| Formula | Symmetry | Method | Remark | Result | experimental value |
|---|---|---|---|---|---|
| CrAgCs2I6 | No. 166 | r2SCAN+rVV10 | - | maximum atomic magnetic moment μ_max 3.20 μ_B; spontaneous magnetization 0.00 T; energy by which FM order is favored over the best competing order -5 meV per magnetic atom | - |
| MnNiMg5LiO8 | No. 71 | r2SCAN+rVV10 | - | maximum atomic magnetic moment μ_max 3.34 μ_B; spontaneous magnetization 0.00 T; energy by which FM order is favored over the best competing order -59 meV per magnetic atom | - |
| Co2Sr2O5 | No. 47 | r2SCAN+U | - | maximum atomic magnetic moment μ_max 2.75 μ_B; spontaneous magnetization 0.00 T | SrCoO2.5 (Ima2): ordered moment 3.12 μB (for Co, give or take 0.13, the larger of two, on the octahedral site, at 10 K, by neutron diffraction, on a powder) |
| Al2MnNiO6 | No. 146 | r2SCAN+U | - | maximum atomic magnetic moment μ_max 2.58 μ_B; spontaneous magnetization 0.13 T; energy by which FM order is favored over the best competing order -43 meV per magnetic atom | - |
| LaBeFeO4 | P63 | r2SCAN+U | - | maximum atomic magnetic moment μ_max 3.65 μ_B; spontaneous magnetization 0.00 T; energy by which FM order is favored over the best competing order -7 meV per magnetic atom | - |
| NaFeO2 | Fd-3m | r²SCAN | - | maximum atomic magnetic moment μ_max 3.41 μ_B; spontaneous magnetization 0.00 T; energy by which FM order is favored over the best competing order -598.6 meV per magnetic atom | NaFeO2 (R-3m): saturation moment per atom 1.25 μB (in a saturating field, pulsed-field magnetization to 25 T); NaFeO2 (β, Pna21): ordered moment 4.2 μB (for Fe, 290 K) |
| Sn2PtSc2 | No. 71 | r²SCAN | the magnetic order is undecided | maximum atomic magnetic moment μ_max 0.12 μ_B; spontaneous magnetization 0.05 T; magnitude of the spin polarization at the Fermi level 8 %; energy by which FM order is favored over the best competing order 2 meV per magnetic atom | - |
| Ni3CoO4 | Pm-3m | r²SCAN | - | maximum atomic magnetic moment μ_max 2.50 μ_B; spontaneous magnetization 0.00 T; energy by which FM order is favored over the best competing order -257 meV per magnetic atom | - |
| IrCoFe2 | No. 225 | r²SCAN | - | maximum atomic magnetic moment μ_max 3.27 μ_B; spontaneous magnetization 2.12 T; magnitude of the spin polarization at the Fermi level 59 %; energy by which FM order is favored over the best competing order 182.5 meV per magnetic atom | - |
| NbMn3O8 | No. 65 | r²SCAN | - | maximum atomic magnetic moment μ_max 2.91 μ_B; spontaneous magnetization 0.00 T; magnitude of the spin polarization at the Fermi level 0.0 %; energy by which FM order is favored over the best competing order -24 meV per magnetic atom | - |
| OsNaO3 | No. 2 | r²SCAN | - | maximum atomic magnetic moment μ_max 0.83 μ_B; spontaneous magnetization 0.00 T; energy by which FM order is favored over the best competing order -162 meV per magnetic atom | OsNaO3 (perovskite, Pnma): ordered moment 1 μB (for Os) |
| Ir2UPa | No. 216 | r²SCAN | - | maximum atomic magnetic moment μ_max 1.01 μ_B; spontaneous magnetization 0.16 T; magnitude of the spin polarization at the Fermi level 82 %; energy by which FM order is favored over the best competing order 20 meV per magnetic atom | - |
| zircon-type USiO4 | - | r2SCAN+U | - | maximum atomic magnetic moment μ_max 1.69 μ_B; spontaneous magnetization 0.00 T; energy by which FM order is favored over the best competing order -6 meV per magnetic atom | - |
| Fe4Cs6O9 | No. 5 | r2SCAN+rVV10 | - | maximum atomic magnetic moment μ_max 3.47 μ_B; spontaneous magnetization 0.00 T; energy by which FM order is favored over the best competing order -402 meV per magnetic atom | - |
| NaYb(CO3)2 | R-3 | r²SCAN | the magnetic order is undecided | maximum atomic magnetic moment μ_max 0.91 μ_B; spontaneous magnetization 0.00 T; energy by which FM order is favored over the best competing order -0.4 meV per magnetic atom | - |
| TlFeF6 | P-31c | r2SCAN+U | - | maximum atomic magnetic moment μ_max 4.09 μ_B; spontaneous magnetization 0.00 T; energy by which FM order is favored over the best competing order -7.3 meV per magnetic atom | - |
| Rh4RuEu2B4 | No. 69 | r²SCAN | - | maximum atomic magnetic moment μ_max 6.65 μ_B; spontaneous magnetization 1.00 T; magnitude of the spin polarization at the Fermi level 47 %; energy by which FM order is favored over the best competing order 11 meV per magnetic atom | - |
| FeKF3 | No. 140 | r2SCAN+U | - | maximum atomic magnetic moment μ_max 3.42 μ_B; spontaneous magnetization 0.00 T; energy by which FM order is favored over the best competing order -37 meV per magnetic atom | FeKF3 (perovskite, Pm-3m): ordered moment 4.4 μB (for Fe, neutron diffraction) |
| MnK2O3 | No. 15 | r2SCAN+U | - | maximum atomic magnetic moment μ_max 2.63 μ_B; spontaneous magnetization 0.00 T; energy by which FM order is favored over the best competing order -62.6 meV per magnetic atom | - |
| CrMn2I7 | No. 5 | r2SCAN+U | - | maximum atomic magnetic moment μ_max 4.52 μ_B; spontaneous magnetization 0.36 T; energy by which FM order is favored over the best competing order 5.4 meV per magnetic atom | - |
| Pd2NiFe | No. 139 | r²SCAN | - | maximum atomic magnetic moment μ_max 3.41 μ_B; spontaneous magnetization 1.03 T; magnitude of the spin polarization at the Fermi level 73 %; energy by which FM order is favored over the best competing order 34 meV per magnetic atom | - |
| MoCr2Co2Be18 | Fd-3m | r²SCAN | the magnetic order is undecided | maximum atomic magnetic moment μ_max 2.70 μ_B; spontaneous magnetization 0.27 T; magnitude of the spin polarization at the Fermi level 0.0 % | - |
| Mo2Mn3O8 | No. 1 | r²SCAN | - | maximum atomic magnetic moment μ_max 4.06 μ_B; spontaneous magnetization 0.24 T; energy by which FM order is favored over the best competing order -32 meV per magnetic atom | - |
| Al2TcCr | No. 225 | r²SCAN | - | maximum atomic magnetic moment μ_max 3.12 μ_B; spontaneous magnetization 0.79 T; magnitude of the spin polarization at the Fermi level 28 %; energy by which FM order is favored over the best competing order 99 meV per magnetic atom | - |